Calculated properties

Calculations on CoZnOTe (P3m1) with LAK yield a net magnetic moment of 0.66 μB/atom. Calculations on orthorhombic scandium tantalum niobium oxide Sc2TaNbO8 (#65) ((2+2) SL) with DFT-PBE yield a density of 5.612 g/cm³, a mean distance to the nearest neighbour of 2.008 Å, a lattice constant a of 6.704 Å, a lattice constant b of 6.925 Å, a lattice constant c of 12.54 Å and a mean distance from Nb to its 6 nearest neighbours of 2.010 Å. With DFT-PBEsol, we obtain for rhombohedral Br3 Cd1 Cl3 Cs2 Pb1 (#166) ((2+2) SL) a density of 4.554 g/cm³, a mean distance to the nearest neighbour of 2.923 Å, a lattice constant a of 7.837 Å, a lattice constant c of 38.32 Å, a mean distance from Br to its 2 nearest neighbours of 2.828 Å and a mean distance from Cl to its 2 nearest neighbours of 2.713 Å. Calculations on orthorhombic Y-Ir-Mg-Al compound Y2Ir2MgAl (#51) ((1+1) SL) with WC yield a density of states within about 0.4 eV of the Fermi level of 0.620 states/eV per atom. Calculations on trigonal Ag-Ni-Pd-Sn compound AgNiPdSn (#156) with MS2 yield a density of states within about 0.4 eV of the Fermi level of 0.455 states/eV per atom. Calculations on tetragonal Al1 P1 S2 Se2 (#81) with DFT-HSE06 yield a computed band gap of 2.64 eV. Calculations on orthorhombic Ge1 S4 Si1 (#57) ((2+2) SL) with MACE-MPA-0+D3(BJ) (machine-learned potential) yield a formation energy of -0.56 eV/atom. With PET-OMAD-S (machine-learned potential), we obtain for CuAu-ordered InGaP2 (#115) a volume of 22.6 Å³/atom. Calculations on monoclinic Al2 As1 Ga1 In1 P2 Sb1 (#6) ((2+2) SL) with DFT (LDA) (remark: doubtful: it includes the strain energy of another functional's geometry) yield a formation energy of -0.29 eV/atom. With SCAN, we obtain for cubic Laves phase ZrFe2 a density of states within about 0.4 eV of the Fermi level of 0.624 states/eV per atom, a spin polarisation near the Fermi level of -13.85 % and a largest spin moment on one atom of 2.166 μB. Experiment gives it an ordered moment of 2.11 μB (for Fe, leaving out a diffuse negative magnetisation, at 4.2 K, by polarised neutron diffraction, on a single crystal). Calculations on orthorhombic Ge1 O4 V1 (#65) ((1+1) SL) with revPBE (remark: doubtful) yield a density of states within about 0.4 eV of the Fermi level of 0.379 states/eV per atom and a spin polarisation near the Fermi level of 89.42 %. With r2SCAN+D3(BJ), we obtain for a freestanding sheet of Bi1 Sb1 Se2 Te1 (180°-twisted bilayer, Se-on-Se stacking) an ionization energy of 5.70 eV.